Simulation summary

DFT-HSE06 predicts that KCuVN2 (space group #115) has a net magnetic moment of 0.20 μB/atom.
rSCAN gives Ba2AlTaO6 (barium aluminum tantalate) (space group #123) (remark: doubtful) a hole mass (harmonic mean over directions) of 1.380 m_e.
DFT-PBEsol gives CsKSiF6 (space group #216) a theoretical smallest direct gap of 7.161 eV.
DFT (LDA) gives Na2Ba6TaBiO12 (space group #148) a volume of 16.4 Å³/atom.
DFT-PBEsol predicts that TaVO5 (space group Cmmm) (at 4.5 GPa) has a density of states within about 0.4 eV of the Fermi level of 0.132 states/eV per atom.
DFT-PBE predicts that hexagonal lanthanum trichloride (-1.6% biaxial strain in the (0001) plane) has a lowest optical phonon at the zone centre (negative if imaginary) of 75.94 cm⁻¹, a mean electronic relative permittivity of 3.793, a long-wavelength refractive index (mean over directions) of 1.948 and a birefringence (extraordinary less ordinary index) of 0.086. In the lab, unstrained LaCl3 (hexagonal, P63/m) shows an electronic permittivity of 3.71 (single crystal, in the basal plane, IR reststrahlen reflection fit) and a refractive index of 1.9.
DFT-PBEsol gives an isolated sheet of GaSe (gallium monoselenide) (+1.6% uniaxial strain along a shortest lattice vector, other dimensions held) a lowest optical phonon at the zone centre (negative if imaginary) of 53.16 cm⁻¹.
PET-MAD-S 1.6+D3(BJ) (machine-learned potential) predicts that CaMgF4 (space group #36) has a formation energy of -4.04 eV/atom.
PET-OMat-S (machine-learned potential) predicts that RuCo (space group #221) has an energy relative to the Cmmm structure of -55.69 meV/atom.
DFT-PBEsol predicts that FeB (iron monoboride) (space group #62) (+1% uniaxial strain along [001], other dimensions held) has a density of states within about 0.2 eV of the Fermi level of 0.806 states/eV per atom, a spin polarisation near the Fermi level of -76.78 %, a largest spin moment on one atom of 1.169 μB, an energy relative to the unstrained cell of 1.346 meV/atom and a uniaxial stress, positive in tension of 5.333 GPa. As measured, unstrained FeB (Pnma) has an ordered moment of 1.1 μB (for Fe, 4 K, magnetisation).
DFT (LDA) gives In3GaSe2S2 (space group #156) (+3% biaxial strain in the (0001) plane) an energy relative to the unstrained cell of 11.78 meV/atom and a mean in-plane stress, positive in tension of 2.389 GPa.
DFT-PBE predicts that NaLiTaNbO6 (space group #146) (+2% biaxial strain in the (10-10) plane) has an energy relative to the unstrained cell of 5.411 meV/atom and a mean in-plane stress, positive in tension of 3.771 GPa.
PBEsol+SOC predicts that PtS2 (platinum disulphide) (space group #186) (on the lattice of SnS2) has a theoretical band gap of 1.03 eV. Experimentally, unstrained PtS2 (P-3m1) has a band gap of 0.95 eV.
PET-OMat-S (machine-learned potential) gives Fe2PtCo (space group #139) a lowest optical phonon at the zone centre (negative if imaginary) of 148.9 cm⁻¹.
DFT-PBEsol predicts that YZrNO2 (space group Pmma) has a mean electron effective mass of 0.42 m_e.
DFT-r2SCAN gives Li3SrAlTe4 (space group P-43m) (+2% biaxial strain in the (001) plane) a hole mass (harmonic mean over directions) of 0.828 m_e.
GLLB-SC gives Hf3Se2S4 (space group #2) (remark: doubtful) a mean electron effective mass of 0.60 m_e.
DFT-r2SCAN predicts that Al2PSb (space group P3m1) has a theoretical smallest direct gap of 0.707 eV.
vdW-DF-cx predicts that WMo3S8 (space group #8) (-1% uniaxial strain along [010]) has an energy relative to the unstrained cell of 1.252 meV/atom and a uniaxial stress, positive in tension of -2.328 GPa.
DFT-r2SCAN predicts that Ga4TeSeS2 (space group #42) (-1.5% uniaxial strain along [001]) has a longest distance from S to its first shell of neighbours of 2.305 Å and a mean transverse strain of 0.218 %.
DFT-r2SCAN predicts that Ga4AsN3 (space group #8) has a density of 5.903 g/cm³, a mean distance to the nearest neighbour of 2.027 Å, a lattice constant a of 12.59 Å, a lattice constant b of 3.382 Å, a lattice constant c of 5.891 Å and a β of the conventional cell of 117.4 °.
DFT-PBE gives MgZnSe2 (space group Cm) a volume of 25.8 Å³/atom.
PBE+D3(BJ) predicts that zinc-blende GaN (space group F-43m) has an energy relative to the P63mc structure of -264.8 meV/atom.
DFT-PBE predicts that Hf2GeSiO8 (space group #82) has a mean electron effective mass of 1.32 m_e.
DFT-PBEsol gives an isolated sheet of CdSc2Se4 a mean distance to the nearest neighbour of 2.547 Å, a height between the outermost atoms of 9.805 Å, a lattice constant a of 4.145 Å and a mean distance from the Cd site to its 6 nearest neighbours of 2.797 Å.
DFT-PBE gives YAl2Si2 (space group P-3m1) (+2.4% uniaxial strain along [1-100]) a volume of 20.3 Å³/atom. In the lab, unstrained YAl2Si2 (P-3m1) shows a volume of 20.06 Å³/atom (diffraction).
HSE06@PBE predicts that Si3GeSn2 (space group #119) (at 2 GPa) has a theoretical smallest direct gap of 0.815 eV.
DFT-PBE predicts that an isolated sheet of ZrSSe has a lowest optical phonon at the zone centre (negative if imaginary) of 107.8 cm⁻¹.
DFT-PBE gives GeZr2O6 (space group #164) (on the lattice of HfZr2O6) a mean distance to the nearest neighbour of 2.154 Å and a mean distance from the Ge site to its 8 nearest neighbours of 2.150 Å.
MS2 predicts that IrNi2Au (space group Pmmm) (at 1.5 GPa) (remark: doubtful) has a net magnetic moment of 0.43 μB/atom.
GFN1-xTB (tight binding) gives Ge2Si (space group #119) (+2% biaxial strain in the (110) plane, other dimensions held) an energy relative to the unstrained cell of 9.121 meV/atom and a mean in-plane stress, positive in tension of 2.935 GPa.
SCAN predicts that Eu2STe (space group P4/mmm) (remark: doubtful) has a density of states within about 0.2 eV of the Fermi level of 0.422 states/eV per atom and a spin polarisation near the Fermi level of 96.49 %.